Crystal  Symmetry  Case  Functional  Remark  Result  experiment
Hg$_3$S$_2$Se  Cmc2$_1$, #36  -  GGA-PBEsol  -  lattice constant a 12.65 Å; lattice constant b 7.300 Å; lattice constant c 6.881 Å; density 7.787 g/cm³; mean distance to the nearest neighbour 2.561 Å  -
SrGa$_2$B$_2$O$_7$  R32, #155  -  HSE  -  calculated band gap 5.71 eV  -
LaPdSi  P$\bar{6}$m2, #187  -  vdW-DF-cx  doubtful: it relaxed to a cell whose proportions differ from the given one's by over 8%  elastic constant C13 80.17 GPa; elastic constant C33 74.46 GPa; elastic constant C44 28.93 GPa; Poisson's ratio (Hill average) 0.376; longitudinal speed of sound in a polycrystal 4.113 km/s; transverse speed of sound in a polycrystal 1.834 km/s  -
TaIrNi  P6$_3$/mmc, #194  -  r²SCAN  -  volume 13.9 Å³ per atom  -
Ni$_2$Sn$_3$  P$\bar{3}$m1, #164  -  vdW-DF2  -  formation energy 0.06 eV per atom  -
GaSeI  P2$_1$/m, #11  -  rVV10  -  shear modulus (Hill average) 9.28 GPa; Young's modulus (Hill average) 23.74 GPa; Poisson's ratio (Hill average) 0.279  -
Al$_3$NAs$_2$  I$\bar{4}$m2, #119  external pressure of 8 GPa  HSE  -  calculated smallest direct gap 1.207 eV  -
Ga3Sb3Te4Se2  P-1  -  PET-OMAD-S (machine-learned potential)  -  shear modulus (Hill average) 21.52 GPa; Young's modulus (Hill average) 55.92 GPa; Poisson's ratio (Hill average) 0.299; longitudinal speed of sound in a polycrystal 3.407 km/s; transverse speed of sound in a polycrystal 1.824 km/s; elastic Debye temperature 203.2 K  -
TaNb3N4O4  Cm  -  GGA-PBEsol  -  static dielectric constant 55.5  -
BaLaZn$_4$  P6/mmm, #191  -  r²SCAN  -  volume 25.4 Å³ per atom  -
InAl$_4$PAs$_4$  R3m, #160  -  GGA-PBEsol  doubtful  static dielectric constant 12.3  -
La4Sc2O9  P-3m1  -  r²SCAN  -  formation energy -3.59 eV per atom  -
hcp Al  P63/mmc  -  WC  -  volume 16.4 Å³ per atom  Al (Fm-3m): volume 16.60 Å³/atom (diffraction)
Nb$_4$N$_5$  I4/m, #87  uniaxial strain ε = +0.75% along [100]  r²SCAN  -  lowest optical phonon at the zone centre (negative if imaginary) 121.3 cm⁻¹  -
ZrVSn  P4/nmm  -  vdW-DF3-opt2  doubtful: it includes the strain energy of another functional's geometry  formation energy -0.30 eV per atom  -
Ag$_2$Zn$_2$In$_2$Se$_5$S  P1, #1  -  r²SCAN  -  formation energy -0.63 eV per atom  -
Sr3Sc2O6  I4/mmm  -  GGA-PBEsol  -  volume 14.7 Å³ per atom  -
K$_3$Mg$_2$F$_7$  I4/mmm, #139  -  GGA-PBEsol  -  hole mass (harmonic mean over directions) 3.404 m_e; shear modulus (Hill average) 32.49 GPa; Young's modulus (Hill average) 81.87 GPa; elastic constant C11 113.0 GPa; elastic constant C12 29.59 GPa  -
TiCr2  Fd-3m  -0.5% uniaxial strain along [111]  LDA  -  density of states within about 0.2 eV of the Fermi level 0.547 states/eV per atom; energy relative to the unstrained cell 0.274 meV/atom; uniaxial stress, positive in tension -1.050 GPa  -
V2Nb2MoWP6  R3  -  HSE  -  calculated band gap 0.00 eV  -
Ga$_2$Al$_2$N$_3$As  P3m1, #156  -  HSE  -  lowest optical phonon at the zone centre (negative if imaginary) 60.91 cm⁻¹  -
Ti$_3$MoGe$_2$  P4/mmm, #123  -  GGA-PBEsol  -  volume 15.4 Å³ per atom  -
K$_5$H$_4$F  R$\bar{3}$m, #166  -  SevenNet-0 (machine-learned potential)  -  bulk modulus 21 GPa  -
In5P2As3  I-4m2  -  MGGAC  -  mean electron effective mass 0.09 electron masses  -
SnSb$_2$S$_2$Te$_2$  R3m, #160  uniaxial [1$\bar{1}$00] strain of +2.4%, laterally clamped  r²SCAN+rVV10  -  calculated band gap 0.00 eV  -
Sn2S2SeTe  P3m1  +0.5% uniaxial strain along [1-100]  LDA  -  density of states within about 0.2 eV of the Fermi level 0.234 states/eV per atom  -
CdPb$_4$Te$_5$  I4/mmm, #139  -  PET-OMat-S (machine-learned potential)  -  bulk modulus 39 GPa  -
PbCaF$_4$  P4/mmm, #123  -  GGA-PBEsol  -  hole mass (harmonic mean over directions) 2.297 m_e; shear modulus (Hill average) 30.95 GPa; Young's modulus (Hill average) 82.23 GPa; elastic constant C11 114.3 GPa; elastic constant C12 62.43 GPa  -
ZnIn3AsS4  P1  -  GGA-PBEsol  without LO-TO splitting  highest zone-center phonon frequency 315 cm⁻¹  -
SrCaBi$_2$O$_6$  R3, #146  -0.75% equibiaxial strain in (10$\bar{1}$0)  revPBE0  -  calculated band gap 4.15 eV  -
Mg2In3GaO8  R-3m  -2.4% biaxial strain in the (11-20) plane  r²SCAN  -  static dielectric constant 9.2  -
CaMgZn$_2$Al  I$\bar{4}$m2, #119  +1.5% equibiaxial strain in (001)  SOGGA  doubtful  energy relative to the unstrained cell 1.986 meV/atom  -